Simulation summary

formula & space group & case & method & remark & result & expt. \\
\hline
Tm3Mn2Ni11C2 & #65 & - & DFT-PBE & - & heat of formation -0.3 eV per atom & - \\
CsI & #225 & -3% biaxial strain in the (001) plane & PBE+D3(BJ)+SOC & - & softest optical mode frequency at q = 0 (negative if unstable) 57.76 cm^-1 & - \\
CuAlC2O6 & #148 & +1.5% biaxial strain in the (0001) plane, other dimensions held & WC & - & energy relative to the unstrained structure 4.515 meV per atom; half-trace of the in-plane stress tensor (compression negative) 5.144 GPa & - \\
ordered InAl0.5Ga0.5O3 & #187 & - & HSE06@PBE & - & calculated band-gap energy 3.4 eV & - \\
AlN & - & +1% biaxial strain in the (10-10) plane & DFT-PBE & - & V/N 11 A^3/atom & unstrained AlN (P63mc): volume 10.43 Å³/atom (diffraction) \\
WSe3 & P6/mmm & at 8 GPa & SCAN & - & DOS within ~0.4 eV of EF 0.667 states/eV per atom & - \\
Mn3Co3GaSi & P4mm & - & SevenNet-l3i5 (machine-learned potential) & doubtful: it relaxed to a cell whose proportions differ from the given one's by over 8% & heat of formation -0.2 eV per atom & - \\
FeCo2Sn3 & Cmmm & - & PET-OMat-S (machine-learned potential) & - & V/N 18 A^3/atom & - \\
InBGaAl2As5 & #160 & on the lattice of InBGaAl2P5 & HSEsol & - & calculated Eg^dir 0.203 eV & - \\
ordered Cd0.5Hg0.5Br2 & #115 & +0.75% biaxial strain in the (001) plane & r2SCAN+D3(BJ) & - & calculated Eg^dir 2.143 eV & - \\
TiOHCl & #25 & - & BLYP & - & DOS within ~0.2 eV of EF 0.312 states/eV per atom; average electron speed at the Fermi level 2.251 10⁵ m/s; spin polarization near the Fermi level 41.41 %; largest atomic spin magnetic moment 1.437 μ_B & - \\
Se & #152 & - & PBE+D4 & - & calculated Eg^dir 0.491 eV & smallest direct gap 1.95 eV (at an unstated temperature) \\
ZrHf5C6 & #12 & - & MACE-MPA-0 (machine-learned potential) & - & V/N 13 A^3/atom & - \\
ordered Sn0.5Si0.5S0.5Se1.5 & #156 & - & r2SCAN+D3(BJ) & - & V/N 23 A^3/atom & - \\
10H-SiC & P3m1 & +2.4% uniaxial strain along [1-100] & DFT-r2SCAN & - & V/N 11 A^3/atom & unstrained SiC (P3m1): volume 10.34 Å³/atom (diffraction) \\
ordered Cd0.5Zn0.5O & #156 & - & DFT-HSE06 & - & calculated band-gap energy 1.4 eV & - \\
ZrGe2SiO8 & #5 & - & DFT-PBE & - & CBM effective mass 0.68 m_0 & - \\
As & - & 2D form, -2% biaxial strain in its plane & PBE+D3 & - & conduction band minimum below the vacuum level 3.6 eV & - \\
ordered Ge0.75Si0.25 & #187 & - & DFT-PBEsol & - & heat of formation 0.0 eV per atom & - \\
ordered Si0.5Ge2.5P4 & #6 & - & DFT-r2SCAN & doubtful: it includes the strain energy of another functional's geometry & heat of formation 0.2 eV per atom & - \\
Ge5Si & Imm2 & -0.75% biaxial strain in the (001) plane & DFT (LDA) & - & CBM effective mass 0.25 m_0 & - \\
Zn3GaAlO6 & #160 & -1.5% uniaxial strain along [0001] & DFT-PBE & - & harmonic mean of the directional hole effective masses 1.145 m_0 & - \\
ordered In0.75Ga0.25P & #25 & +3% biaxial strain in the (001) plane & DFT-PBEsol & - & CBM effective mass 0.05 m_0 & - \\
SiSn & R-3m & - & DFT-PBEsol & - & a 4.240 Å; lattice constant c 20.70 Å; calculated density 4.538 g/cm^3; avg. NN distance rNN 2.470 Å & - \\